Simulation summary

compound, space group, case, method, remark, atomic volume [Å3/atom], measured
PtCdSb3, I4mm, -, PBE+D3(BJ), -, 22.8, -
ZrNbCN, P4/mmm, +1.2% biaxial strain in the (001) plane, PBEsol, -, 11.7, -
Ga8SnGeO16, P-1, -3% biaxial strain parallel to (010), GFN1-xTB (tight binding), doubtful: it relaxed to a cell whose proportions differ from the given one's by over 8%, 12.0, -
In3Ga2As5, I-4m2, -, GFN1-xTB (tight binding), -, 25.7, -
Zn2CdO3, Cmc21, +1% biaxial strain parallel to (001), PET-OMat-S+D3(BJ) (machine-learned potential), -, 13.6, -
Al4P3As, Amm2, -, PBEsol+D3(BJ), -, 20.6, -
2H-WSe2, P63/mmc, +4.5% biaxial strain in the (0001) plane, GFN1-xTB (tight binding), -, 20.3, unstrained WSe2 (P63/mmc): volume = 20.15 Å³/atom (diffraction)
MgZnO2, R-3m, uniaxially strained by +2% along [1-100], PBE, -, 10.0, -
Ta3AlC2, P63/mmc, -, RPBE, -, 13.6, "volume = 13.32 Å³/atom (293 K, diffraction)"
Ga3AlP4, Amm2, +0.75% biaxial strain parallel to (001), PBEsol, -, 20.3, -
AgCuGa, I4mm, -, PBEsol, -, 14.4, -
In4S3Te3, R3m, -, LDA, -, 25.3, -